Computed values

HSE06+D3 predicts that SnS2 (space group P21/c) has a density of 3.447 g/cm³, a mean distance to the nearest neighbour of 2.399 Å, a lattice constant a of 6.359 Å, a lattice constant b of 8.812 Å, a lattice constant c of 6.399 Å and a β of the conventional cell of 100.8 °. In the lab, SnS2 (α) shows a density of 4.5 g/cm³.
r²SCAN+rVV10 predicts that Ge₆H₁₈F₂N₂Pd (space group C2/m) has a density of 3.009 g/cm³, a mean distance to the nearest neighbour of 1.466 Å, a lattice constant a of 9.705 Å, a lattice constant b of 7.914 Å, a lattice constant c of 9.008 Å and a β of the conventional cell of 92.08 °.
HSE06+D3 gives Ne (space group Fm3̄m) (remark: doubtful: two programs disagree under rVV10) a density of 1.857 g/cm³, a mean distance to the nearest neighbour of 2.944 Å, a lattice constant a of 4.163 Å and a mean distance from the Ne site to its 12 nearest neighbours of 2.944 Å. Experiment gives Ne (solid, Fm-3m) a density of 1484 kg/m³ (20 K).
HSE gives the lead aluminum tantalum oxide Pb₂AlTaO₆ (space group P4/mmm) (ordered P4/mmm structure with 33% unlike-atom pairs) a density of 9.788 g/cm³ and a mean distance to the nearest neighbour of 2.085 Å.
r²SCAN predicts that intermetallic WRu₄ (space group I4/m) has a density of 13.93 g/cm³, a mean distance to the nearest neighbour of 2.654 Å, a lattice constant a of 6.064 Å, a lattice constant c of 3.814 Å and a mean distance from the Ru site to its 12 nearest neighbours of 2.704 Å.
GGA-PBEsol gives intermetallic MnRu₅Ga₄ (space group P4/mmm) a density of 10.54 g/cm³, a mean distance to the nearest neighbour of 2.568 Å, a lattice constant a of 2.981 Å, a lattice constant c of 14.88 Å and a mean distance from the Ru site to its first shell of neighbours of 2.668 Å.
r²SCAN gives Zn8S6TeSe (space group Pm) a density of 4.562 g/cm³, a mean distance to the nearest neighbour of 2.353 Å, a lattice constant a of 6.753 Å, a lattice constant b of 3.898 Å, a lattice constant c of 12.95 Å and a β of the conventional cell of 100.0 °.
r²SCAN gives Zr3N4 (space group Fd-3m) a density of 5.732 g/cm³, a mean distance to the nearest neighbour of 2.136 Å, a lattice constant a of 9.142 Å and a shortest distance from Zr to another atom of 2.105 Å. When Zr3N4 (cubic (c-Zr3N4), I-43d) is measured, the density is 7.15 g/cm³.
r²SCAN gives LuB₂C₂ (space group P4/mbm) a density of 7.535 g/cm³, a mean distance to the nearest neighbour of 1.736 Å, a lattice constant a of 5.307 Å, a lattice constant c of 3.453 Å and a mean distance from the Lu site to its 16 nearest neighbours of 2.661 Å. Experiment gives it a = 5.321, c = 3.447 Å (diffraction).
GGA-PBEsol gives the gold gallium chloride AuGaCl₄ (space group I4̄) a density of 4.149 g/cm³, a mean distance to the nearest neighbour of 2.270 Å, a lattice constant a of 5.640 Å, a lattice constant c of 10.28 Å and a mean distance from the Au site to its 4 nearest neighbours of 2.540 Å.
HSE predicts that Ba4SnH10 (space group I4/m) has a density of 3.878 g/cm³, a mean distance to the nearest neighbour of 2.587 Å, a lattice constant a of 9.719 Å, a lattice constant c of 6.148 Å and a mean distance from the H site to its first shell of neighbours of 2.881 Å.
r²SCAN predicts that intermetallic AlNb₄Mo₅ (space group P4/mmm) has a density of 8.857 g/cm³, a mean distance to the nearest neighbour of 2.765 Å, a lattice constant a of 3.271 Å, a lattice constant c of 15.39 Å and a mean distance from the Al site to its 8 nearest neighbours of 2.671 Å.
r²SCAN predicts that intermetallic Ni₃PdSn₃ (space group Cm) has a density of 9.145 g/cm³, a mean distance to the nearest neighbour of 2.530 Å, a lattice constant a of 12.00 Å, a lattice constant b of 4.077 Å, a lattice constant c of 5.036 Å and a β of the conventional cell of 109.8 °.
r²SCAN gives Pb₄ZnSeTe₄ (space group I4/mmm) a density of 7.502 g/cm³, a mean distance to the nearest neighbour of 2.873 Å, a lattice constant a of 4.594 Å, a lattice constant c of 31.11 Å and a mean distance from the Zn site to its 6 nearest neighbours of 3.045 Å.
HSE gives ordered Cd₀.₁₂₅Zn₀.₈₇₅Te (space group P3m1) a density of 5.543 g/cm³, a mean distance to the nearest neighbour of 2.674 Å, a lattice constant a of 4.369 Å, a lattice constant c of 28.83 Å and a mean distance from the Te site to its 4 nearest neighbours of 2.686 Å.
r²SCAN predicts that MgSn2CdTe4 (space group P2/m) has a density of 6.135 g/cm³, a mean distance to the nearest neighbour of 3.060 Å, a lattice constant a of 7.582 Å, a lattice constant b of 4.396 Å, a lattice constant c of 7.631 Å and a β of the conventional cell of 109.7 °.